Simulation summary

MnOTeZn [#156], biaxial ε_∥ = +2%, (0001) plane by PBE+U -> density of states within about 0.2 eV of the Fermi level 0.057 states/eV per atom, spin polarisation near the Fermi level 53.81 %, largest spin moment on one atom 4.497 μB
O₆Pb₂SnTi [#99] by WC -> volume 13.1 Å³/atom
Cd3Zn5S8 [P3m1], +2% uniaxial strain along [1-100] by Stillinger-Weber (force field) -> energy relative to the unstrained cell 2.910 meV/atom, uniaxial stress, positive in tension 2.185 GPa
Re₂S₃Se₃W, 2D sheet, in-plane strain: +1%, biaxial by DFT (PBE) (remark: doubtful) -> ionization potential 4.52 eV
CdHgZnTe3 [Imm2] by GW (G0W0 from PBEsol) -> calculated smallest direct gap 0.851 eV
alpha-beryllium chloride by hybrid DFT (HSE06) -> calculated band gap 7.92 eV
GaInSSe [#187], [0001] axis strained by -3%, remaining dimensions unchanged by PBE+D3(BJ) -> calculated band gap 0.47 eV
ordered WS₀.₂₅Se₁.₇₅ [#6], biaxial ε_∥ = +0.5%, (001) plane by PBE+D3(BJ) -> volume 19.7 Å³/atom
Au₃CuSn₄ [#51] by LDA (VWN) -> density of states within about 0.4 eV of the Fermi level 0.366 states/eV per atom
Ga₅N₆Sc [#156], using the Ga₅AlN₆ cell parameters by DFT (PBE) -> mean distance to the nearest neighbour 1.948 Å, mean distance from the Sc site to its 4 nearest neighbours 2.024 Å
SSeW, 2D sheet by DFT (PBE) (remark: doubtful) -> electron affinity 4.07 eV
ordered Ta₀.₇₅Nb₀.₂₅S₂, 2D sheet, in-plane strain: +3%, biaxial by DFT (r2SCAN) -> calculated band gap 0.00 eV
O₆Sb₂Sn [#146] by PBE+D3(BJ) -> elastic constant C13 7.22 GPa, elastic constant C33 137.0 GPa, elastic constant C44 25.26 GPa, Poisson's ratio (Hill average) 0.336, longitudinal speed of sound in a polycrystal 3.525 km/s, transverse speed of sound in a polycrystal 1.750 km/s
mullite-type Al₄Bi₂O₉ by DFT (PBEsol) -> lattice constant a 7.692 Å, lattice constant b 8.151 Å, lattice constant c 5.709 Å, density 6.215 g/cm³, mean distance to the nearest neighbour 1.858 Å, shortest distance from O to its first shell of neighbours 1.746 Å [lab value: a = 7.725, b = 8.116, c = 5.698 Å (300 K, diffraction, on the paper's own axes), density 6.12 g/cm³]
tetragonal GaMn₃, under uniaxial strain of +1% in the [100] direction by PET-OMat-S (machine-learned potential) -> volume 12.4 Å³/atom
tungsten carbide [#186] by DFT (PBEsol) -> formation energy 0.48 eV/atom [lab value: WC (P-6m2): formation enthalpy -40.1 kJ/mol (at 298 K, by combustion calorimetry)]
CuPt-ordered In₀.₅Ga₀.₅Sb [#160], biaxial ε_∥ = +1%, (0001) plane by PET-OMat-S (machine-learned potential) (remark: without LO-TO splitting) -> highest zone-center phonon 190 cm-1
InNiPd₂ [#216] by DFT (PBE) -> density of states within about 0.2 eV of the Fermi level 0.575 states/eV per atom, mean Fermi velocity 4.735 10⁵ m/s
L12 titanium trialuminide [#221] by DFT (PBEsol) (remark: doubtful) -> mean Fermi velocity 5.115 10⁵ m/s
anatase TiO2 [I41/amd], -2.4% uniaxial strain along [001] by DFT (PBEsol) -> lattice constant a 3.799 Å, lattice constant c 9.323 Å, density 3.943 g/cm³, mean distance to the nearest neighbour 1.934 Å, shortest distance from O to its first shell of neighbours 1.934 Å, longest distance from O to its first shell of neighbours 1.965 Å [lab value: unstrained TiO2 (anatase, I41/amd): a = 3.784, c = 9.515 Å, density 3830 kg/m³]
cubic SrSnO3 [Pm-3m] by DFT (PBE) -> Poisson's ratio (Hill average) 0.244, longitudinal speed of sound in a polycrystal 6.528 km/s, transverse speed of sound in a polycrystal 3.800 km/s, elastic Debye temperature 522.0 K
beta-tin Si [I41/amd], +2% biaxial strain in the (001) plane by GFN1-xTB (tight binding) -> calculated band gap 0.00 eV [lab value: unstrained Si (α): band gap 1.1 eV]
C₈PbSi₇ [#156], under uniaxial strain of -0.75% in the [0001] direction by DFT (LDA) -> energy relative to the unstrained cell 1.009 meV/atom, uniaxial stress, positive in tension -3.783 GPa
tetragonal LaC2 [I4/mmm] by rev-vdW-DF2 -> volume 16.8 Å³/atom [lab value: volume 16.95 Å³/atom (diffraction)]
zinc-blende CdS [F-43m], -3% biaxial strain in the (001) plane, other dimensions held by DFT (PBEsol) -> calculated smallest direct gap 1.083 eV [lab value: unstrained CdS (cubic, F-43m): band gap 2.48 eV]
Co₂NiRuSi₈ [#10], biaxial ε_∥ = -1%, (001) plane by DFT (PBEsol) -> volume 13.0 Å³/atom
ordered Si₀.₅Ge₀.₅ [#194], under uniaxial strain of +2.4% in the [11-20] direction by DFT (LDA) -> volume 21.4 Å³/atom
spinel silicon nitride, at a pressure of 4 GPa by PBE+D4 (remark: doubtful) -> hole mass (harmonic mean over directions) 0.774 m_e
palladium diphosphide [#15], +1.5% biaxial strain in (001), no Poisson relaxation by DFT (PBEsol) -> electron effective mass 0.19 m_e
ordered MgS₀.₅Se₀.₅ [#115], under uniaxial strain of +1.6% in the [001] direction by GW (G0W0 from PBE) -> calculated smallest direct gap 4.236 eV
IO₄Rb [#216] by DFT (PBEsol) (remark: doubtful: it includes the strain energy of another functional's geometry) -> formation energy -0.55 eV/atom
Ge₄Ni₃Pd [#11] by DFT (r2SCAN) -> density of states within about 0.4 eV of the Fermi level 0.315 states/eV per atom